r²SCAN gives monoclinic Cu2CdSiSe2S2 in #5 an atomic volume of 21 Å^3/atom.

r²SCAN gives orthorhombic CuHg2AlTe4 in #31 a formation enthalpy of -0.3 eV/atom.

r²SCAN gives monoclinic NaAg11V12F72 in #12 a mass per unit volume of 3.79 g/cm3, an energy relative to competing phases of 9 meV per atom and an energy of cohesion of 4.17 eV/atom.

r2SCAN+rVV10 predicts that ScB12 in Fm-3m has a mass per unit volume of 2.87 g/cm3, an energy relative to competing phases of -19 meV per atom, an energy of cohesion of 6.37 eV/atom and a density of states at the Fermi level of 0.08 per eV per atom. Experiment gives it a density of 2.836 g/cm³ (cubic, X-ray density).

r²SCAN gives a (120)-oriented surface of tetragonal MgZn4S5 in #82 an IP of 6.4 eV.

r2SCAN, under hydrostatic pressure predicts that ZrSnO4 in Cmmm has a bulk modulus under hydrostatic pressure of 206 GPa.

r²SCAN gives orthorhombic Sm3Cu4Ge4 in #71 an atomic volume of 18 Å^3/atom.

r²SCAN predicts that triclinic Mg7WO8(O2)4 in #1 has a magnetic moment of 0.0 μB per atom.

PBEsol gives a (310)-oriented surface of monoclinic Ti8Si in #12 a surface formation energy of 2.1 J m⁻².

r2SCAN+rVV10 predicts that tetragonal ScZr2Sb in #82 has a computed bandgap of 0.0 eV.

r²SCAN gives a (122)-oriented surface of orthorhombic Nb12InSn3 in #47 a WF of 4.0 eV.

r²SCAN gives a (1-11)-oriented surface of monoclinic Lu7Bi8MnO32 in #5 a surface formation energy of 1.0 J m⁻².

r2SCAN+rVV10 predicts that Pb31FeSe32 in Fmm2 has a G-modulus of 28 GPa and a Young's modulus of 72 GPa.

r2SCAN+rVV10 gives a (010)-oriented surface of orthorhombic barium trisulfide in #18 a surface formation energy of 0.5 J m⁻².

r2SCAN+U predicts that orthorhombic SrFe2O(PO4)2 in #62 has an atomic volume of 13 Å^3/atom.

r²SCAN predicts that tetragonal ErBi2O4Cl in #123 has an atomic volume of 16 Å^3/atom. Measurements on ErBi2O4Cl (P4/mmm) find a volume of 16.37 Å³/atom (diffraction).

the study of a defect in DD-RSH-CAM (on r2SCAN+rVV10's structures) predicts that an interstitial hydrogen atom in orthorhombic K2SiAs2 in #72 has a defect acceptor ionization energy EA − EV from DD-RSH-CAM of 1.34 eV, a DD-RSH-CAM depth of the defect's deepest level from the nearer band edge of 0.78 eV and a Hi donor transition level below the CBM, calculated with DD-RSH-CAM of 0.78 eV.

r²SCAN predicts that a (10-14)-oriented surface of rhombohedral LuGa(BO3)2 in #148 has an IP of 7.0 eV.

HSE06 predicts that arsenopyrite-type RuSbTe in P21/c has a computed direct gap Eg^dir of 1.57 eV and a computed SOC-corrected band gap of 1.43 eV. In experiments on it, the band gap is 0.5 eV.

r²SCAN predicts that orthorhombic Y2Al3 in #71 has a bulk modulus B of 74 GPa.

r²SCAN gives GdNi5 in P6/mmm a magnetic moment of 0.9 μB per atom. Experimentally, GdNi5 (P6/mmm) has a saturation moment per atom of 1.02 μB (CaCu5 type).

r²SCAN gives tetragonal TiIr a mass per unit volume of 13.41 g/cm3, an energy relative to competing phases of 24 meV per atom, an energy of cohesion of 6.84 eV/atom and a density of states at the Fermi level of 0.93 per eV per atom.

r²SCAN gives LaMg4Ir in P3221 a mass per unit volume of 5.13 g/cm3, an energy of cohesion of 3.28 eV/atom and a density of states at the Fermi level of 0.615 per eV per atom.

r²SCAN predicts that orthorhombic W2Ir3B5 in #44 has a magnetic moment of 0.0 μB per atom.

r2SCAN+rVV10 gives triclinic SiAs4Se8 in #1 an atomic volume of 26 Å^3/atom.

r²SCAN gives Hf3Os3GeSb2 in P-62m an atomic volume of 18 Å^3/atom.

HSE06 gives wadeite-type Rb2SnSi3O9 a computed direct gap Eg^dir of 6.26 eV, a computed SOC-corrected band gap of 5.91 eV, a mass per unit volume of 3.99 g/cm3 and an energy relative to competing phases of -41 meV per atom.

r²SCAN gives Cu8Ge in I4/mmm a formation enthalpy of 0.0 eV/atom.

PET-MAD, by classical dynamics at 300 K gives La6As5Se in C2/m (temperature: 1800) a linear thermal expansion coefficient at 300 K from molecular dynamics with a universal interatomic potential of 13.5 ppm/°C.

r²SCAN predicts that hexagonal TbIrIn in #189 has an atomic volume of 21 Å^3/atom.

r2SCAN+rVV10, against HSE06's band edges gives silicon replacing sulfur in monoclinic AgGaTeS in #9 a position of the defect's donor level below E_CBM of 1.42 eV, an acceptor ionization energy of 0.82 eV, a depth of the deepest CTL from the closest band edge of 0.81 eV and a defect PL peak position of 0.68 eV.

r²SCAN predicts that chalcopyrite-type BeSiP2 has an atomic volume of 17 Å^3/atom.